At the HSE03 level, V2InN (space group R-3m) shows a N(E) within ~0.2 eV of EF of 0.730 states/eV per atom and a mean carrier speed at the Fermi energy of 3.720 10⁵ m/s.

At the DFT-HSE06 level, WTiSi2 (space group P4mm) (on the lattice of WMoSi2) shows a N(E) within ~0.2 eV of EF of 0.353 states/eV per atom and a mean carrier speed at the Fermi energy of 6.649 10⁵ m/s.

According to DFT-HSE06, Ru2CuAl3 (space group P4/mmm) has a N(E) within ~0.2 eV of EF of 0.211 states/eV per atom, an isotropic shear modulus μ (Hill approximation) of 109.8 GPa, a Young's modulus (Voigt–Reuss–Hill average) of 273.6 GPa, a c11 of 321.2 GPa, a c12 of 131.3 GPa and a c13 of 96.64 GPa.

At the mBEEF level, LaNi (space group Cmcm) shows a N(E) within ~0.2 eV of EF of 0.832 states/eV per atom and a mean carrier speed at the Fermi energy of 3.985 10⁵ m/s.

At the OFR2 level, NaPVO4 (space group I-4) shows a N(E) within ~0.2 eV of EF of 0.719 states/eV per atom, a spin polarisation near the Fermi level of 100 % and a maximum local spin moment of 2.560 Bohr magnetons.

At the r²SCAN+rVV10 level, TaNbCo6 (space group Fm-3m) shows a N(E) within ~0.2 eV of EF of 0.699 states/eV per atom.

According to DFT-r2SCAN, BaSrZnGe (space group R3m) has a N(E) within ~0.2 eV of EF of 0.400 states/eV per atom and a mean carrier speed at the Fermi energy of 2.623 10⁵ m/s.

According to rVV10, NbAgAu (space group P63/mmc) has a N(E) within ~0.2 eV of EF of 0.342 states/eV per atom.

At the rev-vdW-DF2 level, Ir4NiSi2 (space group R-3m) shows a N(E) within ~0.2 eV of EF of 0.590 states/eV per atom.

According to PBEsol+SOC, CaHgNi4 (space group F-43m) has a N(E) within ~0.2 eV of EF of 1.278 states/eV per atom and a maximum local spin moment of 0.049 Bohr magnetons.

According to DFT-PBEsol, WPt5Al4 (space group P4/mmm) has a N(E) within ~0.2 eV of EF of 0.526 states/eV per atom, an isotropic shear modulus μ (Hill approximation) of 67.53 GPa, a Young's modulus (Voigt–Reuss–Hill average) of 184.2 GPa, a c11 of 315.4 GPa, a c12 of 150.3 GPa and a c13 of 204.8 GPa.

At the DFT (LDA) level, Al2HfN2 (space group R-3m) (on the lattice of Sc2HfN2) shows a N(E) within ~0.2 eV of EF of 0.259 states/eV per atom.

At the SG4 level, WP2 (space group C2/m) shows a N(E) within ~0.2 eV of EF of 0.273 states/eV per atom.

According to DFT-r2SCAN, Zr2CoRh (space group P4/mmm) has a N(E) within ~0.2 eV of EF of 0.677 states/eV per atom, a mean carrier speed at the Fermi energy of 4.159 10⁵ m/s, a spin polarisation near the Fermi level of 29.70 % and a maximum local spin moment of 1.645 Bohr magnetons.

At the DFT-HSE06 level, Sr2PtGe (space group Amm2) shows a N(E) within ~0.2 eV of EF of 0.397 states/eV per atom and a mean carrier speed at the Fermi energy of 3.936 10⁵ m/s.

At the DFT-HSE06 level, ZrMo3C2N2 (space group Pmmm) shows a N(E) within ~0.2 eV of EF of 0.514 states/eV per atom.

At the DFT-r2SCAN level, HfCrAg (space group P4/nmm) (on the lattice of HfNbAg) shows a N(E) within ~0.2 eV of EF of 0.781 states/eV per atom.

At the DFT-PBEsol level, rock salt ZrN (+1.2% uniaxial strain along [001]) shows a N(E) within ~0.2 eV of EF of 0.330 states/eV per atom, a mean carrier speed at the Fermi energy of 10.17 10⁵ m/s, a Drude plasma energy ħω_p averaged over directions of 8.854 eV, an intraband plasma energy for polarisation parallel to the basal plane of 8.891 eV, a free-carrier plasma energy in the c direction of 8.779 eV and a direction-averaged resistivity scaling figure of merit (ρ0λ) of 6.645 10⁻¹⁶ Ω m². In experiments on ZrN (Fm-3m), the plasma energy is 8.07 eV (film, 295 K, Drude-Lorentz fit to published optical spectra), the plasma energy is 7.35 eV (film, 295 K, Drude-Lorentz fit to published optical spectra) and the plasma energy is 7.66 eV (film, 295 K, Drude-Lorentz fit to published optical spectra).

According to OFR2, La2NiZn (space group Amm2) (at 3 GPa) has a N(E) within ~0.2 eV of EF of 1.015 states/eV per atom and a mean carrier speed at the Fermi energy of 2.457 10⁵ m/s.

According to DFT-PBEsol, AlRhH6 (space group R-3m) has a N(E) within ~0.2 eV of EF of 0.144 states/eV per atom.

According to DFT-HSE06, η-AuSn4 (space group Ccce) (-1.6% biaxial strain in the (010) plane) has a N(E) within ~0.2 eV of EF of 0.369 states/eV per atom and a mean in-plane normal stress in the tension-positive convention of -1.275 GPa.

According to DFT-r2SCAN, Ni3Sn (space group P63/mmc) (+2.4% uniaxial strain along [1-100]) has a N(E) within ~0.2 eV of EF of 0.592 states/eV per atom, a ΔE vs. the undeformed cell of 4.815 meV/atom and a longitudinal stress in uniaxial tension (+) or compression (−) of 4.984 GPa.

According to optB86b-vdW+U, Gd3ScO (space group Pm-3m) (remark: not the ground state) has a N(E) within ~0.2 eV of EF of 0.891 states/eV per atom, a spin polarisation near the Fermi level of -17.01 % and a maximum local spin moment of 6.982 Bohr magnetons.

At the DFT-HSE06 level, BaIr (space group R-3m) shows a N(E) within ~0.2 eV of EF of 0.571 states/eV per atom and a maximum local spin moment of 0.629 Bohr magnetons.